Computed values

InI, sheet by MACE-MPA-0 (machine-learned potential) → lowest optical phonon at the zone centre (negative if imaginary) 25.65 cm⁻¹
LaLuSc2O6 (space group P-3m1) by MS2 (remark: doubtful: it includes the strain energy of another functional's geometry) → energy of formation -3.5 eV/atom
Co2PtAl2 (space group I4/mmm), on the lattice of Co2CuAl2 by PBE → mean distance to the nearest neighbour 2.470 Å, mean distance from the Pt site to its 14 nearest neighbours 2.765 Å
hexagonal Ti-Zn compound TiZn<sub>2</sub> (space group No. 194), in the TiMn<sub>2</sub> lattice by LDA → computed band gap 0.0 eV
trigonal Li<sub>2</sub>Cr<sub>2</sub>Al<sub>2</sub>O<sub>7</sub> (lithium chromium aluminum oxide) (space group No. 163) by r2SCAN → largest spin moment on one atom 2.690 μB
orthorhombic Fe-Pt-Ni compound Fe<sub>4</sub>PtNi<sub>3</sub> (space group No. 65), under uniaxial strain of +2% in the [010] direction by PBEsol → computed band gap 0.0 eV
β-Si<sub>3</sub>N<sub>4</sub> by RPBE → volume 11 Å³/atom; vs observed: volume = 10.40 Å³/atom (295 K, diffraction)
wurtzite SiGe by PBE → bulk modulus 75 GPa
monoclinic Co<sub>2</sub>GeSi (space group No. 4), under +1.5% shear between [001] and [010] by PBE → energy relative to the unstrained cell 0.836 meV/atom, shear stress 1.518 GPa
orthorhombic Al<sub>3</sub>B<sub>5</sub>C (space group No. 38), biaxial ε<sub>∥</sub> = -1.5%, (001) plane by PBE → longest distance from Al to its first shell of neighbours 2.473 Å, strain normal to the (001) plane 0.395 %
cubic Ti<sub>4</sub>GeC<sub>3</sub> (space group No. 215) by PBEsol → energy of formation 0.1 eV/atom
cubic InAlO<sub>3</sub> (indium aluminum oxide) (space group No. 221) by revPBE → energy of formation -1.7 eV/atom
cubic Sr<sub>2</sub>TiGeO<sub>6</sub> (space group No. 225), in the Sr<sub>2</sub>HfGeO<sub>6</sub> lattice by LDA (remark: doubtful) → hole mass (harmonic mean over directions) 1.141 m_e
tetragonal FeMn<sub>2</sub>CSn (space group No. 123) by PBE → lattice constant a 3.876 Å, lattice constant c 3.896 Å, density 8.411 g/cm³, mean distance to the nearest neighbour 2.101 Å, shortest distance from Fe to its first shell of neighbours 1.948 Å, longest distance from Fe to its first shell of neighbours 1.948 Å
cubic Li<sub>3</sub>Bi (space group No. 225) by CHGNet 0.3.0 (machine-learned potential) → lowest optical phonon at the zone centre (negative if imaginary) 135.0 cm⁻¹
L10 FePt by LDA (VWN) → net moment 1.6 μB/atom; vs observed: net moment = 1.7 μB/atom
tetragonal Fe-Ga-In compound Fe<sub>6</sub>GaIn (space group No. 123), external pressure of 10 GPa by PBE → density of states within about 0.2 eV of the Fermi level 0.474 states/eV per atom, spin polarisation near the Fermi level -20.16 %, largest spin moment on one atom 2.355 μB
orthorhombic Fe<sub>3</sub>NiB<sub>2</sub> (iron nickel boride) (space group No. 63), biaxial ε<sub>∥</sub> = -2%, (001) plane by LDA → density of states within about 0.4 eV of the Fermi level 0.730 states/eV per atom, spin polarisation near the Fermi level -26.47 %, largest spin moment on one atom 2.110 μB
Ti2CSn MAX phase (space group P63/mmc) by MACE-MPA-0 (machine-learned potential) → volume 15 Å³/atom
rhombohedral Ni<sub>3</sub>FeSi<sub>4</sub> (nickel iron silicide) (space group No. 146) by MACE-MPA-0 (machine-learned potential) → energy of formation -0.5 eV/atom
trigonal ZrTiCrN<sub>3</sub> (zirconium titanium chromium nitride) (space group No. 156) by PBEsol (remark: not the ground state; doubtful) → largest spin moment on one atom 1.776 μB
tetragonal LaLuY<sub>2</sub>O<sub>6</sub> (lanthanum lutetium yttrium oxide) (space group No. 121) by r2SCAN → density 6.639 g/cm³, mean distance to the nearest neighbour 2.236 Å, lattice constant a 5.905 Å, lattice constant c 8.431 Å, mean distance from the Y site to its 6 nearest neighbours 2.198 Å
WMoSe<sub>4</sub> (tungsten molybdenum selenide), freestanding sheet, isotropic in-plane strain of -2% by GFN1-xTB (tight binding) (remark: without LO-TO splitting) → top optical phonon 316 cm-1
monoclinic Ti<sub>4</sub>Ta<sub>3</sub>VC<sub>8</sub> (titanium tantalum vanadium carbide) (space group No. 12), under uniaxial strain of -1.2% in the [001] direction by PBE (remark: doubtful: the average over energy may be far from the value at the Fermi level itself, and can even change the other way) → density of states within about 0.4 eV of the Fermi level 0.345 states/eV per atom